Simulation summary

At the BEEF-vdW level, cadmium indium selenide (CdIn2Se4) (space group I422) shows a calculated bandgap of 0.0 eV. Experimentally, CdIn2Se4 (phase not stated) has a band gap of 1.51 eV (indirect).
At the mBJ level, barium metaniobate (BaNb2O6) (space group C2/m) shows a calculated bandgap of 4.3 eV. In the lab, BaNb2O6 (C2221) shows a band gap of 3.77 eV (powder, diffuse reflectance).
According to HSE06, In2BaO4 (space group Fd-3m) (at 1.5 GPa) has a calculated bandgap of 3.1 eV. Measurements on In2BaO4 (monoclinic, P21/c) at ambient pressure find a band gap of 2.8 eV (powder, diffuse reflectance).
At the OFR2 level, hexagonal zirconium monoxide shows a calculated bandgap of 0.0 eV.
At the HSE06 level, Sc2AgSn (space group Fm-3m) shows a calculated bandgap of 0.0 eV.
According to OFR2, Zn4CuIr (space group P4/mmm) has a calculated bandgap of 0.0 eV.
According to HSE06, zinc metavanadate (ZnV2O6) (space group Amm2) (-1% biaxial strain in the (001) plane) has a calculated bandgap of 3.2 eV. When unstrained ZnV2O6 (C2/m) is measured, the band gap is 2.09 eV (powder, diffuse reflectance).
According to PBEsol, Zn6Ru2Cd3Ca (space group R3m) has a calculated bandgap of 0.0 eV.